Computed values

When Be<sub>3</sub>Te<sub>4</sub>Zn [P-43m, no. 215] is calculated with GFN1-xTB (tight binding), the volume is 23.1 Å^3/atom. We ran DFT-PBEsol on Mg<sub>3</sub>S<sub>2</sub>Te<sub>4</sub>Zn<sub>3</sub> [Cm, no. 8] (remark: doubtful) and found that its static relative permittivity is 9.7. We ran PET-MAD-S 1.6 (machine-learned potential) on Hf<sub>4</sub>PdRh [P4/mmm, no. 123] and found that its bulk elastic modulus is 126 GPa. When SrNi2Si2 [I4/mmm] is calculated with DFT-PBEsol, the volume is 16.1 Å^3/atom. We ran r²SCAN+rVV10 on Ba2LaNbO6 [I4/m] (-0.8% uniaxial strain along [100]) and found that its volume is 16.0 Å^3/atom. Experiment gives unstrained Ba2LaNbO6 (C2/m) a volume of 16.10 Å³/atom (diffraction). When TeV<sub>3</sub> [Pm-3m, no. 221] is calculated with DFT-PBEsol, the bulk elastic modulus is 184 GPa. When CsFHg [P4/nmm, no. 129] is calculated with PBEsol+D3, the ΔH<sub>f</sub> is -1.79 eV/atom. When AsBIn<sub>3</sub>P<sub>3</sub> [R3m, no. 160] is calculated with SevenNet-0 (machine-learned potential), the second-order elastic constant C<sub>44</sub> is 15.71 GPa, the VRH Poisson's ratio is 0.363, the Vickers hardness (empirical model) is 2.619 GPa, the aggregate compressional wave velocity V<sub>P</sub> is 4.148 km s⁻¹, the S-wave velocity of the polycrystalline material is 1.925 km s⁻¹ and the θ<sub>D</sub>^el is 226.3 K. We ran DFT-PBEsol on AlNaSe<sub>2</sub> [C2, no. 5] (-1.2% uniaxial strain along [010]) (remark: without LO-TO splitting) and found that its maximum zone-center phonon frequency (no LO-TO splitting) is 435 cm-1. We ran PET-OMAD-S (machine-learned potential) on CSi<sub>7</sub> [P-4m2, no. 115] and found that its orientation-averaged phonon thermal conductivity at room temperature is 38.91 W/(m·K), its basal-plane (⊥ c) lattice thermal conductivity at room temperature is 42.45 W/(m·K), its c-axis component of the lattice thermal conductivity tensor at room temperature is 31.82 W/(m·K) and its directionally averaged lattice thermal conductivity at room temperature without isotope scattering is 40.02 W/(m·K). When ZnAl2B6 [P6/mmm] (on the lattice of MgAl2B6) is calculated with DFT-PBEsol, the phonon resistivity ρ<sub>ph</sub> perpendicular to c at room temperature is 4.719 μΩ cm, the ρ<sub>c</sub> (phonon-limited, 300 K) is 2.748 μΩ cm, the e-ph coupling constant is 0.298 and the electron mean free path at room temperature is 34.94 nm. We ran DFT (LDA) on Ir<sub>3</sub>Sc<sub>4</sub> [R-3m, no. 166] and found that its average DOS within approximately ±0.2 eV of the Fermi level is 0.579 states/eV per atom. We ran DFT-PBEsol on ordered Fe<sub>4</sub>CoSn<sub>0.5</sub>Si<sub>0.5</sub> [I4/mmm, no. 139] and found that its frequency of the lowest Γ-point optical mode (negative values denote imaginary frequencies) is 128.0 cm-1. When FH<sub>4</sub>K<sub>5</sub> [R-3m, no. 166] is calculated with r²SCAN+D3(BJ), the frequency of the lowest Γ-point optical mode (negative values denote imaginary frequencies) is 53.50 cm-1, the orientationally averaged electronic relative permittivity ε<sub>r</sub>,∞ is 2.457, the zero-frequency electronic refractive index (directional average) is 1.568 and the n<sub>e</sub> − n<sub>o</sub> is -0.009. We ran DFT-PBEsol on CsPbBr3 [I4/mcm] (+0.8% biaxial strain in the (110) plane) and found that its E<sub>strain</sub> is 0.770 meV/atom and its mean biaxial stress (tension positive) is 0.388 GPa. When N<sub>3</sub>Ti<sub>2</sub>V<sub>2</sub> [C2/m, no. 12] is calculated with MACE-MPA-0 (machine-learned potential) (remark: without LO-TO splitting), the maximum zone-center phonon frequency (no LO-TO splitting) is 534 cm-1. When As<sub>4</sub>HfZr<sub>2</sub> [I-42d, no. 122] is calculated with PET-OMAD-S (machine-learned potential), the ΔH<sub>f</sub> is -0.94 eV/atom. When ordered CsVBr<sub>2.5</sub>Cl<sub>0.5</sub> [Amm2, no. 38] is calculated with r²SCAN+rVV10 (remark: not the ground state), the volume is 30.6 Å^3/atom. When AuCu [Pmma, no. 51] is calculated with r²SCAN+rVV10, the average DOS within approximately ±0.4 eV of the Fermi level is 0.305 states/eV per atom. We ran DFT-PBEsol on Cu<sub>2</sub>MgSc [P6<sub>3</sub>/mmc, no. 194] and found that its average DOS within approximately ±0.2 eV of the Fermi level is 0.748 states/eV per atom, its isotropic shear modulus μ (Hill approximation) is 35.87 GPa, its VRH-averaged elastic modulus E is 94.71 GPa, its second-order elastic constant C<sub>11</sub> is 133.1 GPa, its second-order elastic constant C<sub>12</sub> is 68.54 GPa and its second-order elastic constant C<sub>13</sub> is 55.84 GPa. When Mg4ZnO5 [Immm] is calculated with DFT-PBEsol, the bulk elastic modulus is 166 GPa. When InN<sub>8</sub>Sc<sub>6</sub>Y [R3m, no. 160] is calculated with PET-OMat-S+D3(BJ) (machine-learned potential), the bulk elastic modulus is 194 GPa. We ran DFT-HSE06 on MgNi<sub>3</sub>Sc<sub>4</sub> [Im-3m, no. 229] and found that its calculated energy gap is 0.00 eV. We ran vdW-DF3-opt1 on HgBeC4N4S4 [I-4] and found that its directional harmonic mean hole mass ⟨1/m<sub>h</sub>*⟩⁻¹ is 2.160 m0.